| formula | space group | case | experiment | method | remark | result |
|---|---|---|---|---|---|---|
| Cd$_3$HgSe$_4$ | Pm, monoclinic | neutral missing Hg atom (v$_\text{Hg}$), 32-atom cell, from the pure elements | - | GGA-PBEsol | - | E$_{form}$ 2.4 eV |
| Al3InGa6P10 | P1 | - | - | r²SCAN | doubtful | average electron effective mass 0.38 m_0 |
| Zr2NbSe6 | C2/m | - | - | BEEF-vdW | doubtful: it includes the strain energy of another functional's geometry | formation energy -1.1 eV/atom |
| TiBr$_2$I | Cmcm, orthorhombic | - | - | rev-vdW-DF2 | - | volume 30 Å³ per atom |
| Mo3ReS6Te2 | P1 | arsenic-on-sulfur substitution (site 6 of 6), 1 out of 12 | - | r2SCAN+D3(BJ)-ATM+SOC | - | average DOS within approximately ±0.4 eV of the Fermi level 0.222 states/eV per atom |
| YbCoIn$_5$ | P4/mmm, tetragonal | neutral missing Co atom (v$_\text{Co}$), 28-atom cell, from the pure elements | - | r²SCAN | - | E$_{form}$ 0.2 eV |
| ZrSnPtSe$_3$Te$_3$ | Cm, monoclinic | - | - | r2SCAN+D3(BJ) | - | formation energy -0.6 eV/atom |
| Zr$_5$Zn | P4/mmm, tetragonal | (110) surface, 4.5 Å film | - | GGA-PBEsol | - | average DOS within approximately ±0.2 eV of the Fermi level 1.274 states/eV per atom |
| Ba$_4$Ge$_2$O | P2$_1$/m, monoclinic | Sn on the Ge site (Sn$_\text{Ge}$) (site 1 of 2), 1 in 8 | - | GGA-PBEsol | - | average DOS within approximately ±0.4 eV of the Fermi level 0.395 states/eV per atom |
| MgIn2SnO6 | R3 | neutral Mg-on-In antisite (site 2 of 2), 40-atom cell | - | HSE | - | calculated max. energy gap near E$_F$ 3.353 eV; calculated electronic gap between occupied and empty levels 0.000 eV; total spin moment per cell 1 Bohr magnetons; largest atomic spin magnetic moment 0.095 Bohr magnetons |
| wurtz-kesterite Li$_2$ZnGeSe$_4$ | - | Ni on the Li site (Ni$_\text{Li}$) (site 1 of 2), 1 in 8 | - | HSE | - | substitutional energy 1.6 eV |
| TaNb$_2$C$_3$ | P4/nmm, tetragonal | (100) surface, 7.9 Å film | - | PET-OMAD-S (machine-learned potential) | - | surface energy σ 3.3 J/m² |
| Mo2V2S7Se | P3m1 | neutral S vacancy (site 6 of 7), 36-atom cell, from the pure elements | - | r2SCAN+D3(BJ) | - | E$_{form}$ 3.4 eV |
| Zr$_4$IrGa | P4/mcc, tetragonal | neutral Zr antisite on the Ir site (Zr$_\text{Ir}$), 24-atom cell | - | HISS | - | average DOS within approximately ±0.4 eV of the Fermi level 0.871 states/eV per atom |
| Mg2Sc2Ir4B | I4/mmm | - | - | r2SCAN+SOC | - | average DOS within approximately ±0.2 eV of the Fermi level 0.241 states/eV per atom |
| RuSn3Pb5 | Amm2 | - | - | MACE-MPA-0 (machine-learned potential) | doubtful: the cell and its end members may not have kept one structure | energy of mixing ΔE$_{mix}$ (reference states: RuSn$_8$ and RuPb$_8$, both in space group P$\bar{6}$2m) 23.92 meV atom⁻¹ |
| Gd2S3-type Y$_2$O$_3$ | - | - | Y2O3 (Ia-3): shear modulus 66.3 GPa (single crystal, 295 K, Brillouin spectroscopy), Young's modulus 173 GPa (polycrystal, 293 K), Poisson's ratio 0.295 (293 K), longitudinal speed of sound 6.88 km/s (at room temperature, by a pulse-echo method, on a polycrystal), transverse speed of sound 3.67 km/s (polycrystal, 99.99% dense, ultrasonic pulse-echo), Debye temperature 451 K | HSE | - | Hill-averaged shear modulus G$_H$ 73.39 GPa; VRH Young's modulus 189.5 GPa; isotropic Poisson ratio (VRH) 0.291; v$_L$ (polycrystal) 6.505 km s⁻¹; speed of sound (shear waves, polycrystal) 3.530 km s⁻¹; Debye temperature Θ$_D$ from the average sound velocity 502.2 K |
| Sc$_2$C | P$\bar{3}$m1, trigonal | Mg on the Sc site (Mg$_\text{Sc}$), 1 in 18 | - | GGA-PBEsol | - | average DOS within approximately ±0.4 eV of the Fermi level 0.764 states/eV per atom |
| RuRhPtAl$_3$ | Amm2, orthorhombic | neutral missing Al atom (v$_\text{Al}$) (next to 6 Al, 2 Pt, 2 Rh and 4 Ru), 24-atom cell, from the pure elements | - | PET-MAD-S 1.6 (machine-learned potential) | - | E$_{form}$ 3.3 eV |
| Hf$_3$Ti$_4$N$_7$ | I4mm, tetragonal | C on the N site (C$_\text{N}$) (site 1 of 7), 7.14% C | - | OFR2 | - | average DOS within approximately ±0.4 eV of the Fermi level 0.378 states/eV per atom |
| Pb$_2$FeNbO$_6$ | Amm2, orthorhombic | neutral O self-interstitial (O$_\text{i}$), 30-atom cell, from the pure elements | - | HSE | not the ground state; doubtful: it includes the strain energy of another functional's geometry | E$_{form}$ 3.9 eV |
| K2TlSbCl6 | R3 | neutral K vacancy (site 2 of 2), 30-atom cell | - | r2SCAN+D3(BJ)-ATM | doubtful: the moment doesn't fit the electron count, so bands are partly filled on this k-mesh | total spin moment per cell 0.778 Bohr magnetons; largest atomic spin magnetic moment 0.153 Bohr magnetons |
| BaIn$_3$Bi$_2$ | C2/m, monoclinic | (001) surface, 7.9 Å film | - | rev-vdW-DF2 | - | surface energy σ 0.4 J/m² |
| Mo$_2$CrRuN$_4$ | P$\bar{3}$m1, trigonal | - | - | optB86b-vdW | - | average DOS within approximately ±0.4 eV of the Fermi level 0.692 states/eV per atom |